Simulation summary

compound; space group; system; method; remark; result; experimental value
wolframite-type ZnMoO4; -; -; HSEsol; -; theoretical bandgap energy 3.68 eV; band gap 3.22 eV (wolframite)
TiSe5; Cmcm; point defect Bi_Se (3-fold site), 3.33% Bi-doped; rVV10; doubtful: the moment doesn't fit the electron count, so bands are partly filled on this k-mesh; "net spin magnetization integrated over the cell 0.889 Bohr magnetons; largest atomic spin magnetic moment 0.161 Bohr magnetons"; -
Co2PdAu5Ni6; C2; -; EAM (force field); -; "Hill shear modulus 34.96 GPa; Young's modulus (Voigt–Reuss–Hill average) 97.13 GPa; maximum zone-centre phonon frequency ω_max of the modelled cell 244.0 cm⁻¹; mixing energy relative to CoPd3Ni3 and CoAu3Ni3 in the Imm2 structure -9.350 meV/atom; Hill-averaged Poisson ratio 0.389; longitudinal sound speed in the polycrystalline material 3.752 km/s"; -
V3Cr5; P4/mmm; -; r2SCAN meta-GGA; -; electronic DOS in a window of about ±0.4 eV centered on the Fermi energy 0.700 states/eV per atom; -
infinite-layer CaCuO2; -; point defect Na_Cu, substitution level 1/8; r2SCAN+SOC; -; electronic DOS in a window of about ±0.4 eV centered on the Fermi energy 0.151 states/eV per atom; -
CaV2O6; C2/m; -; r2SCAN meta-GGA; -; "a-axis lattice constant 10.13 Å; unit cell dimension b 3.637 Å; lattice parameter c 7.130 Å"; a = 10.063, b = 3.674, c = 7.04 Å (powder, synchrotron X-ray diffraction, on the paper's own axes)
(110)-oriented Rb2SiF6 surface; Fm-3m; thickness t = 5.9 Å; r2SCAN meta-GGA; -; EA 0.79 eV; -
(101)-oriented YIn6 surface; P4/nbm; thickness t = 7.7 Å; r2SCAN meta-GGA; -; surface energy σ 0.53 J m⁻²; -